Calculations on Ru2As2TeSe (No. 2) (at 2 gigapascals) with GGA-PBEsol yield a calculated energy band gap of 0.69 eV.
Calculations on SnPbCd6Se6Te2 (Pm) with MACE-MPA-0 (machine-learned potential) (remark: without LO-TO splitting) yield a maximum zone-center phonon frequency (no LO-TO splitting) of 145 cm^-1.
With GGA-PBEsol, we obtain for ZnSbP (No. 160) a second-order elastic constant C13 of 54.69 GPa, a second-order elastic constant C33 of 135.6 GPa, a second-order elastic constant C44 of 32.93 GPa, a Voigt-Reuss-Hill Poisson ratio ν_VRH of 0.334, a polycrystalline P-wave velocity of 4.280 km/s and a polycrystalline transverse sound velocity of 2.138 km/s.
With PET-MAD-S 1.6+D3(BJ) (machine-learned potential), we obtain for CdB2C8N8 (No. 164) a bulk modulus B0 of 16 GPa.
With r2SCAN-L, we obtain for beta-zirconium monosilicide (+0.75% axial strain in the [100] direction) an atomic volume of 17.7 Å3/atom. In the lab, unstrained ZrSi (Cmcm) shows a volume of 17.49 Å³/atom (diffraction).
Calculations on C3H9ClSi (No. 11) with rVV10 (remark: doubtful: two programs disagree under rVV10) yield an atomic volume of 10.7 Å3/atom. Experimentally, C3H9ClSi (P21/m) has a volume of 11.72 Å³/atom (157 K, diffraction).
Calculations on cubic CsSnCl3 (Pm-3m) with LDA yield a Hill shear modulus of 11.68 GPa, a Young's modulus (Voigt–Reuss–Hill average) of 31.11 GPa, a second-order elastic constant C11 of 72.86 GPa, a second-order elastic constant C12 of 9.82 GPa, a second-order elastic constant C44 of 5.11 GPa and a Voigt-Reuss-Hill Poisson ratio ν_VRH of 0.332.
Calculations on HfBa2Se4 (No. 11) with GGA-PBEsol yield an electron effective mass m* of 0.63 m₀.
Calculations on Sn2VS6 (No. 12) with r2SCAN+D3(BJ) yield a bulk modulus B0 of 37 GPa.
With r²SCAN, we obtain for KFeF6 (R-3) an atomic volume of 13.4 Å3/atom.
Calculations on TiMo3Te8 (No. 12) with rev-vdW-DF2 yield an atomic volume of 25.9 Å3/atom.
Calculations on HgZnMg2Te4 (No. 39) with r²SCAN yield an atomic volume of 32.8 Å3/atom.
With BLYP, we obtain for manganese hexafluorotitanate (MnTiF6) (No. 2) (under biaxial strain of -1% in the (010) plane) (remark: doubtful) a directional harmonic mean hole mass ⟨1/mh*⟩⁻¹ of 1.726 m₀.
Calculations on PtTa2Te6 (P-1) with r2SCAN+D3(BJ) yield a calculated energy band gap of 0.00 eV.
Calculations on C3H5N3O8 (No. 36) (under biaxial strain of -1.5% in the (001) plane) with r2SCAN+D3(BJ) yield a maximum first-shell C–neighbour separation r_max of 1.087 Å and an εzz (z normal to the (001) plane) of 1.252 %.
With HSE, we obtain for NiCoRu6Mo4 (No. 8) (+0.75% axial strain in the [001] direction) a calculated energy band gap of 0.00 eV.
Calculations on CuNdSi (No. 129) with GGA-PBEsol yield a cell parameter a of 4.093 Å, a unit cell dimension c of 6.649 Å, a calculated density of 7.032 g/cc and an average nearest-neighbour interatomic distance of 2.630 Å.
Calculations on Ga3Al3Mn2 (No. 35) with r²SCAN (remark: doubtful: it includes the strain energy of another functional's geometry) yield a formation energy per atom of -0.11 eV per atom.
Calculations on PbGe2Cl6 (No. 12) (-3% axial strain in the [100] direction) with r2SCAN+rVV10 yield an atomic volume of 31.1 Å3/atom.
With WC, we obtain for Zn2PbCs2S4 (No. 12) a calculated energy band gap of 1.52 eV.
With GGA-PBEsol, we obtain for NaLaIn2I6 (R3) (-4.5% uniaxial strain along [0001]) a directional harmonic mean hole mass ⟨1/mh*⟩⁻¹ of 1.381 m₀, an E(ε) − E(0) of 2.053 meV per atom and a uniaxial stress (tension positive) of -0.307 GPa.
Calculations on Zr2Hf3N4 (No. 12) (at 7.5 gigapascals) with r²SCAN yield a cell parameter a of 10.49 Å, a cell length b of 3.168 Å, a unit cell dimension c of 7.841 Å, a calculated density of 11.29 g/cc, an average nearest-neighbour interatomic distance of 2.208 Å and a min. Hf–1NN distance of 2.193 Å.
Calculations on bismuth vanadate (BiVO4) (No. 63) with PET-MAD-S 1.6 (machine-learned potential) yield a bulk modulus B0 of 61 GPa. Experiment gives BiVO4 (C2/c) a bulk modulus of 150 GPa.
With GGA-PBEsol, we obtain for α-SnS (Pnma) (+1.6% biaxial strain in the (001) plane, other dimensions held) (remark: doubtful: it relaxed to a cell whose proportions differ from the given one's by over 8%) a directional harmonic mean hole mass ⟨1/mh*⟩⁻¹ of 0.252 m₀, an E(ε) − E(0) of 3.206 meV per atom and an average in-plane stress (σxx + σyy)/2 (tensile > 0) of 1.363 GPa. Experimentally, unstrained SnS (orthorhombic, Pnma) has a hole mass of 0.95 m_e (density-of-states).